r2SCAN gives the (10-1) face of LiZr2N3 [No. 15] a surface energy σ of 1.19 J/m^2.
r2SCAN predicts that NiGe (nickel monogermanide) [No. 63] has a mean atomic volume of 13.0 Å³ per atom. In the lab, NiGe (Pnma) shows a volume of 13.40 Å³/atom (diffraction).
r2SCAN gives TaCr2 [P63/mmc] a shear modulus of 90 GPa and a Young's modulus E of 241 GPa.
r2SCAN gives the (101) face of TiNiAl [No. 74] a surface energy σ of 1.97 J/m^2.
an optimally tuned hybrid (PBE-based, with a spin-orbit correction) predicts that La2O2(SO4) [C2/c] has a computed optimally tuned hybrid-functional separation between the lowest direct gap and the fundamental gap of 0.18 eV.
HSE06 gives SrTh3CN3 [I4/mmm] a computed band-gap energy of 0.00 eV.
a fit to the RPA's screening (on r2SCAN's bands) predicts that SrAl2O4 [C2] has a screening wave vector of 1.36 Å⁻¹.
r2SCAN gives Pd5Sn8 [Pm-3m] a magnetic moment of 0.00 μ_B/atom.
r2SCAN predicts that Ba2NiPtO6 [No. 11] has a Wulff-averaged surface energy of 0.78 J/m^2, a Wulff area fraction of the main facet family of 48 %, an ECS flatness of 1.01, a Wulff shape elongation of 2.8, an ECS sphericity of 0.81 and a formation energy of a 5 nm nanoparticle of -1.736 eV atom⁻¹.
r2SCAN+U+rVV10 predicts that Ca2Ni3O8 [No. 12] has a magnetic moment of 0.00 μ_B/atom.
r2SCAN predicts that a neutral Mg monovacancy in Mg2PtSi [No. 194] (Mg-rich conditions) has a formation enthalpy of -0.56 eV.
r2SCAN0 predicts that Cs15Ca16AuI16Br32 [No. 8] has a crystallographic density Dx of 3.89 g/cc.
r2SCAN+rVV10 predicts that α-antimony tritelluride has an energy per unit area required to peel a layer from the bulk of 20.4 meV/Å^2.
r2SCAN gives the (103) surface of Sr4As2O [I4/mmm] a surface energy σ of 0.74 J/m^2.
r2SCAN+U predicts that Ni4Al2Ti9O25 [No. 11] has a heat of formation of -2.87 eV atom⁻¹.
r2SCAN gives the (10-10) face of LiNi5Sn3 [No. 193] a r2SCAN energy change on adsorption of CO2 without dissociation of -1.42 eV.